DFT results

Q: What does DFT (r2SCAN) give for ordered In0.5Al1.5O3 (R-3, #148)?
A: The density is 4.822 g/cm³, the mean distance to the nearest neighbour is 1.888 Å, the lattice constant a is 5.048 Å, the lattice constant c is 13.66 Å and the mean distance from the In site to its 6 nearest neighbours is 2.156 Å.

Task: estimate the DFT (LDA) result for Co4Mn4CN (P4/mmm, #123).
Answer: net magnetic moment 0.59 μB/atom

Q: What does DFT (LDA) give for NaLi5P2 (P3m1)?
A: The bulk modulus is 40 GPa.

Task: estimate the DFT (PBEsol) result for C40 CrSi2 (P6222) (at 3 GPa).
Answer: lowest optical phonon at the zone centre (negative if imaginary) 206.9 cm⁻¹

Q: What does PBE+U give for Fe2Ca3O5 (Immm, #71)?
A: The volume is 13.1 Å³/atom.

Q: What does DFT (PBEsol) give for Mn2CuAsSe4 (Cm, #8)?
A: The mean distance from the As site to its 5 nearest neighbours is 2.811 Å.

Task: estimate the DFT (LDA) result for HfMoS2Te2 (P3m1).
Answer: density of states within about 0.2 eV of the Fermi level 0.418 states/eV per atom

Task: estimate the DFT (PBE) result for VTiTa3C5 (I4mm, #107) (+2.25% axial strain in the [001] direction).
Answer: density of states within about 0.2 eV of the Fermi level 0.424 states/eV per atom, energy relative to the unstrained cell 9.478 meV/atom and uniaxial stress, positive in tension 12.15 GPa

Q: What does r2SCAN+rVV10 give for RuMoN (I-4m2, #119) (at 8 gigapascals)?
A: The density of states within about 0.2 eV of the Fermi level is 0.773 states/eV per atom.

Task: estimate the PBE+U result for SrCoSi2O6 (C2/c).
Answer: net magnetic moment 0.30 μB/atom

Task: estimate the PBE+D3(BJ) result for MoTaS2Se2 (P-6m2, #187).
Answer: elastic constant C33 64.19 GPa and elastic constant C44 14.31 GPa

Q: What does PBE+D3(BJ) give for LiAgSb2Br12 (R-3m, #166) (at 5 gigapascals) (remark: doubtful)?
A: The density of states within about 0.4 eV of the Fermi level is 0.364 states/eV per atom.

Task: estimate the DFT (PBE) result for ordered Nb0.5Ta0.5C (P4/mmm, #123).
Answer: bulk modulus 314 GPa

Task: estimate the DFT (r2SCAN) result for MgCdZn2O4 (Pm) (+3% shear strain between [100] and [010]).
Answer: hole mass (harmonic mean over directions) 0.720 m_e, energy relative to the unstrained cell 1.078 meV/atom and shear stress 0.915 GPa

Task: estimate the DFT (r2SCAN) result for Mo2NbW (P2/m, #10).
Answer: computed band gap 0.00 eV

Q: What does SevenNet-l3i5 (machine-learned potential) give for ThCr2Si2-type LaCo2P2 (I4/mmm) (+2% biaxial strain in the (110) plane)?
A: The energy relative to the unstrained cell is 6.578 meV/atom and the mean in-plane stress, positive in tension is 3.238 GPa.

Q: What does DFT (PBEsol) give for FeAs (Pnma, #62) (same cell size and shape as FeP) (remark: doubtful)?
A: The density of states within about 0.2 eV of the Fermi level is 0.321 states/eV per atom.

Q: What does PBE0@PBE give for a nanosheet of BiSbSe3 (+4.8% equibiaxial in-plane strain)?
A: The ionization energy is 6.29 eV.

Q: What does DFT (r2SCAN) give for D022 Al3Ti?
A: The volume is 15.6 Å³/atom.

Task: estimate the DFT (PBEsol) result for Li3Al2NiO6 (C2/m).
Answer: net magnetic moment 0.08 μB/atom

Task: estimate the DFT (PBE) result for NiPd3Ge2Si2 (Pm, #6) (remark: doubtful: it includes the strain energy of another functional's geometry).
Answer: formation energy -0.44 eV/atom

In the lab, HgTe (F-43m) shows a volume of 34.01 Å³/atom (diffraction).
Q: What does MACE-MPA-0 (machine-learned potential) give for wurtzite HgTe (P6_3mc, #186)?
A: The volume is 37.1 Å³/atom.

Task: estimate the DFT (r2SCAN) result for hexagonal Gd2O3 (P-3m1, #164) (-1.5% axial strain in the [1-100] direction).
Answer: net magnetic moment 2.80 μB/atom

Q: What does optB88-vdW give for SnSi3CGe3 (Pm, #6) (biaxially strained by +3% in the (001) plane)?
A: The computed band gap is 0.00 eV.

Task: estimate the DFT (PBEsol) result for NbRuB (P-62m).
Answer: formation energy -0.57 eV/atom

Task: estimate the DFT (PBEsol) result for B1 HfN (remark: without LO-TO splitting).
Answer: highest zone-center phonon frequency 511 cm-1

Q: What does PBE+D3(BJ) give for As2PI (P3m1, #156)?
A: The density is 5.624 g/cm³, the mean distance to the nearest neighbour is 2.655 Å, the lattice constant a is 3.689 Å, the lattice constant c is 23.13 Å and the mean distance from the I site to its first shell of neighbours is 3.191 Å.

Task: estimate the vdW-DF-C09 result for NiPt2CoGe4 (Pm, #6).
Answer: volume 14.8 Å³/atom

Q: What does PET-OMat-S (machine-learned potential) give for TiNaAs (P4/nmm, #129)?
A: The shear modulus (Hill average) is 20.15 GPa, the Young's modulus (Hill average) is 51.89 GPa, the elastic constant C11 is 68.08 GPa, the elastic constant C12 is 33.40 GPa, the elastic constant C13 is 26.08 GPa and the elastic constant C33 is 61.32 GPa.

Task: estimate the DFT (PBEsol) result for ordered InP0.6As0.4 (Imm2, #44) (remark: without LO-TO splitting).
Answer: highest zone-center phonon frequency 328 cm-1

Measurements on unstrained Sb2S3 (Pnma) find a smallest direct gap of 1.72 eV (single crystal, direct, optical absorption).
Q: What does PBE0 give for Sb2S3 (Pnma, #62) (+0.75% axial strain in the [010] direction)?
A: The computed smallest direct gap is 2.480 eV.

In the lab, PbLi (Pm-3m) shows a volume of 21.84 Å³/atom (diffraction).
Task: estimate the DFT (PBEsol) result for CsCl-type PbLi.
Answer: volume 21.6 Å³/atom